Computed values

When Ti-site Bi (Bi_Ti) in orthorhombic ordered Hf0.5Ti0.5O2 (space group P21212) (1-in-4 replacement) is calculated with optB88-vdW (remark: doubtful), the net spin moment of the cell is 0.001 μB and the largest spin moment on one atom is 0.000 μB.
When the (110) surface of NaCl-type scandium monobismuthide (t_film = 8.4 Å) is calculated with revPBE (remark: doubtful: it includes the strain energy of another functional's geometry), the surface energy is 0.8 J/m².
We ran HSE on an ultrathin sheet of hexagonal indium(II) telluride (InTe) (space group P63/mmc) (1 monolayer) and found that its ionization potential is 5.9 eV.
We ran PET-OMAD-S (machine-learned potential) on the (110) surface of tetragonal ordered Si0.5Sn0.25Ge0.25 (space group P4/mmm) (t_film = 5.4 Å) and found that its surface energy is 0.4 J/m².
When tetragonal WGeSi (space group I4mm) is calculated with WC, the density of states within about 0.2 eV of the Fermi level is 0.179 states/eV per atom and the mean Fermi velocity is 4.790 10⁵ m/s.
When WMo3S4Se4 (space group Pm) is calculated with GLLB-SC, the calculated widest gap near the Fermi level is 1.174 eV and the calculated gap between filled and empty levels is 1.174 eV.
We ran DFT-LDA on rhombohedral ordered Ge0.125Si0.875 (space group R3m) and found that its calculated widest gap near the Fermi level is 0.422 eV and its calculated gap between filled and empty levels is 0.422 eV.
When the (010) surface of monoclinic ordered Bi2S1.5Te1.5 (space group Cm) (t_film = 8.4 Å) is calculated with DFT-LDA, the electron affinity is 4.0 eV.
When Ti-site Sc (Sc_Ti) (site 2 of 2) in trigonal Ti2TaSi3C6 (space group P3m1) (1-in-6 replacement) is calculated with GGA-PBEsol (remark: doubtful: the average over energy may be far from the value at the Fermi level itself, and can even change the other way), the density of states within about 0.4 eV of the Fermi level is 0.176 states/eV per atom.
When the (0001) surface of trigonal AlMoSi (space group P3212) (t_film = 4.4 Å) is calculated with GGA-PBEsol (remark: doubtful), the work function is 4.3 eV.
When trigonal SnSi5 (space group P3m1) is calculated with r²SCAN, the calculated band gap is 0.2 eV.
When the (001) surface of WNbSi4 (space group I41/amd) (4.0 Å film) is calculated with GGA-PBE (remark: doubtful: it includes the strain energy of another functional's geometry), the surface energy is 2.2 J/m².
When Cd2SSe (space group P3m1) is calculated with HSE06@PBE, the calculated smallest direct gap is 1.554 eV.
We ran MACE-MPA-0+D3(BJ) (machine-learned potential) on the neutral Ga vacancy (V_Ga) (site 1 of 2) in trigonal AlGa2N3 (space group P3m1) (24-atom simulation cell, with respect to the elemental phases) and found that its defect formation energy is 7.5 eV.
We ran r²SCAN on Sb-site P (P_Sb) (next to 1 Cd and 3 Sn) in rhombohedral SnCdSb2 (space group R3m) (1-in-14 replacement) and found that its density of states within about 0.4 eV of the Fermi level is 0.224 states/eV per atom.
When an ultrathin sheet of 1T-platinum(IV) selenide (1 monolayer) is calculated with r²SCAN, the ionization potential is 6.0 eV.
We ran GGA-PBE on a sheet of InBiBr6 and found that its ionization potential is 7.2 eV.
When cubic ordered NaBr0.75Cl0.25 (space group Pm-3m) is calculated with PBEsol+D3(BJ), the volume is 24 Å³ per atom.
When Ga-site Cd (Cd_Ga) (3-fold site) in monoclinic Ga2CS (space group Cm) (+3.6% biaxial strain in the (10-10) plane (indexed on the ordered cell), 1 in 16) is calculated with BLYP+U (remark: doubtful: the moment doesn't fit the electron count, so bands are partly filled on this k-mesh), the net spin moment of the cell is 0.777 μB and the largest spin moment on one atom is 0.117 μB.
We ran GGA-PBEsol on the (100) surface of t-zirconium oxide (t_film = 9.1 Å) (remark: doubtful: it includes the strain energy of another functional's geometry) and found that its surface energy is 1.5 J/m². As measured, ZrO2 (tetragonal, P42/nmc) has a mean surface energy of 0.9 J/m² (powder, nanostructure, surface enthalpy, nanocrystalline, area from XRD crystallite size, oxide melt solution calorimetry).
When the (11-20) surface of GdY2N3 (space group P-3m1) (6.9 Å film) is calculated with GGA-PBEsol, the electron affinity is 1.9 eV.
We ran GGA-PBEsol on an ultrathin sheet of GaAl3Se2S2 and found that its calculated band gap is 1.9 eV.
We ran PBE+D3(BJ) on the (10-10) surface of hexagonal CuBa (space group P63/mmc) (t_film = 3.9 Å) and found that its work function is 2.6 eV. Experiment gives CuBa (P63/mmc) a work function of 2.5 eV.
We ran DFT-LDA on the (001) surface of tetragonal zirconium monosulfide (ZrS) (space group P4/nmm) (t_film = 21.4 Å) and found that its surface energy is 0.5 J/m².
When orthorhombic Nb2P2SeS (space group Imm2) is calculated with RPBE (remark: doubtful: it includes the strain energy of another functional's geometry), the energy of mixing from NbPSe and NbPS in the Immm structure is 13.62 meV/atom.
We ran DFT-LDA on InGa5Te6 (space group Cm) and found that its mean electron mass is 0.12 electron masses.
We ran MACE-MPA-0 (machine-learned potential) on the (10-10) surface of rhombohedral TaTiC2 (space group R-3m) (t_film = 5.4 Å) and found that its surface energy is 3.6 J/m².
We ran PET-OMat-S (machine-learned potential) on the neutral P vacancy (V_P) (6-fold site) in rhombohedral P4Te3 (space group R-3m) (supercell of 28 atoms, under tellurium-rich conditions) (remark: doubtful: it includes the strain energy of another functional's geometry) and found that its defect formation energy is -0.5 eV.
We ran PBE0@PBE on the (110) surface of LiPS3 (space group C2/m) (16.9 Å film) and found that its electron affinity is 3.7 eV.
We ran HSE06@PBE on trigonal SnTlCsF6 (space group P3m1) and found that its calculated band gap is 6.3 eV.
We ran DFT-LDA on orthorhombic InScYN3 (space group Imm2) and found that its calculated band gap is 1.1 eV.
We ran WC on orthorhombic InAlSc4N6 (space group Cmmm) and found that its calculated band gap is 0.4 eV.